At the DFT-PBEsol level, BaCrF6 in #166 (+0.5% isotropic strain within the (0001) plane) (remark: without LO-TO splitting) shows a highest-frequency Γ mode without LO–TO splitting of 601 cm-1.

At the DFT-r2SCAN level, CsRb3Cl8 in #8 (constrained to the CsRb3Br8 lattice) (remark: without LO-TO splitting) shows a highest-frequency Γ mode without LO–TO splitting of 321 cm-1.

According to DFT-r2SCAN, Ga3AlP2Sb2 in #35 (+4.5% axial strain along [001] at fixed cross-section) (remark: without LO-TO splitting) has a highest-frequency Γ mode without LO–TO splitting of 364 cm-1.

According to DFT-PBEsol, Al3Au4Sn in #229 (remark: without LO-TO splitting) has a highest-frequency Γ mode without LO–TO splitting of 188 cm-1.

According to r²SCAN+D4, GaS in Pnnm (remark: without LO-TO splitting) has a highest-frequency Γ mode without LO–TO splitting of 404 cm-1. In the lab, GaS (hexagonal layered, P63/mmc) shows a highest zone-centre phonon of 360 cm⁻¹ (300 K, Raman spectroscopy).

According to DFT-HSE06, Zn3SnO in #221 (remark: without LO-TO splitting) has a highest-frequency Γ mode without LO–TO splitting of 232 cm-1.

At the DFT-PBEsol level, Ga5C3N in #186 (constrained to the Al5C3N lattice) (remark: without LO-TO splitting) shows a highest-frequency Γ mode without LO–TO splitting of 793 cm-1.

At the EAM (force field) level, D022 tantalum trialuminide (+2% isotropic strain within the (001) plane) (remark: without LO-TO splitting) shows a highest-frequency Γ mode without LO–TO splitting of 273 cm-1.

According to DFT-PBEsol, Sr2PtPd3 in #166 ((10-10) in-plane biaxial strain of +1.6%, no out-of-plane cell relaxation) (remark: without LO-TO splitting) has a highest-frequency Γ mode without LO–TO splitting of 205 cm-1.

According to DFT-r2SCAN, PbTe in P63/mmc (+2.4% biaxial strain in the (11-20) plane) (remark: without LO-TO splitting) has a highest-frequency Γ mode without LO–TO splitting of 104 cm-1. As measured, unstrained PbTe (rock salt, Fm-3m) has a highest zone-centre phonon of 18 cm⁻¹ (5 K, optical spectroscopy).

According to DFT-PBEsol, Ba2ZnWO6 in Fm-3m (+1.2% biaxial strain in the (110) plane) (remark: without LO-TO splitting) has a highest-frequency Γ mode without LO–TO splitting of 796 cm-1. As measured, unstrained Ba2ZnWO6 (Fm-3m) has a highest zone-centre phonon of 822 cm⁻¹ (powder, Raman).

At the SevenNet-0 (machine-learned potential) level, Sc4ZrN4 in I4/m (remark: without LO-TO splitting) shows a highest-frequency Γ mode without LO–TO splitting of 503 cm-1.